Calculated properties

Compound & Symmetry & System & Functional & Remark & Result & expt. \\
\hline
Co1 Ga3 Ge2 Sc3 & P-62m & +1.5% uniaxial strain along [1-100], other dimensions held & HSE12s & - & calculated band gap 0.00 eV & - \\
InSbSeTe2 & R3m & - & M05 & - & onset of strong absorption (10 per μm) 2.038 eV; reflectance at 589 nm 45.83 %; refractive index at 589 nm 5.130; extinction coefficient at 589 nm 0.551; refractive index at 193 nm 1.021; extinction coefficient at 193 nm 1.996 & - \\
Al3 Cu1 Ni1 Pd1 Zr3 & P-6 & +0.75% biaxial strain in the (11-20) plane & WC & - & density of states within about 0.2 eV of the Fermi level 0.627 states/eV per atom & - \\
Ga1 O3 Ti1 & R3c & - & PBEsol & - & net moment 0.20 μB/atom & - \\
Ag1 Al1 Cd2 Se4 & Cm & - & mBJ & - & mean electron mass 0.21 m_e & - \\
Pt7 Ta6 & R-3m & - & N12 & - & density of states within about 0.4 eV of the Fermi level 0.805 states/eV per atom & - \\
CuAu-ordered Ga$_{2}$PAs & - & - & GW (G0W0@LDA) & - & calculated band gap 1.58 eV & Ga2PAs (alloy, F-43m): band gap = 2.0 eV (300 K) \\
Ge1 Ni1 Si1 Y1 & Cmcm & - & r2SCAN & - & density of states within about 0.2 eV of the Fermi level 0.338 states/eV per atom & - \\
Ba2 O6 Ta1 Ti1 & Fm-3m & - & revTPSS & - & volume 13.4 Å³/atom & - \\
Br2 Cl4 Cs1 Ir1 Rb1 & I-4m2 & - & r2SCAN & - & net moment 0.11 μB/atom & - \\
Al2 In3 P4 Sb1 & R3m & - & SevenNet-l3i5 (machine-learned potential) & - & bulk modulus 62 GPa & - \\
Au1 Ba2 Co1 N1 & P4/mmm & +0.5% biaxial strain in the (001) plane & PBEsol & - & volume 22.6 Å³/atom & - \\
Al1 Ga1 Se3 & Pmm2 & - & HSE03 & - & calculated band gap 1.69 eV & - \\
Pb3Ge2Sn & I-4m2 & -0.75% biaxial strain in the (001) plane & PBEsol & - & calculated band gap 0.00 eV & - \\
Fe3 Ir1 Pt2 Rh2 & Fmmm & on the lattice of IrRh2Fe3Co2 & PBEsol+DMFT & - & calculated band gap 0.00 eV & - \\
Al1 As1 Ga3 P2 Sb1 & P1 & at 4 GPa & TASK & - & calculated smallest direct gap 1.175 eV & - \\
Na2NiCrF7 & Imma & -1.5% biaxial strain in the (001) plane, other dimensions held & r2SCAN & - & largest spin moment on one atom 2.878 μB; energy relative to the unstrained cell 3.951 meV/atom; mean in-plane stress, positive in tension -2.869 GPa & - \\
Hf1 In1 Pt1 & P-62m & - & PBEsol & - & energy of formation -0.78 eV/atom & - \\
A15 Cr$_{3}$Ir & - & +3% biaxial strain in the (001) plane, other dimensions held & mBEEF & - & density of states within about 0.2 eV of the Fermi level 1.484 states/eV per atom; energy relative to the unstrained cell 43.02 meV/atom; mean in-plane stress, positive in tension 17.94 GPa & - \\
Mn2Co3Ga & Cmmm & - & optPBE-vdW & doubtful: it includes the strain energy of another functional's geometry & energy of formation -0.12 eV/atom & - \\
Y2Pt3PdSn2 & P3m1 & - & N12 & - & density of states within about 0.2 eV of the Fermi level 0.448 states/eV per atom & - \\
Mg1 O7 Si2 Sn1 & C2 & - & PBEsol & - & median energy of the optical transitions 10.84 eV & - \\
Ge1 Ni3 Pt3 Si2 & I-4m2 & at 6 GPa & PBEsol & - & density of states within about 0.2 eV of the Fermi level 0.316 states/eV per atom & - \\
S7 Se1 Sn3 V1 & P3m1 & - & r2SCAN & - & density of states within about 0.4 eV of the Fermi level 0.277 states/eV per atom; spin polarisation near the Fermi level 76.23 %; largest spin moment on one atom 1.459 μB & - \\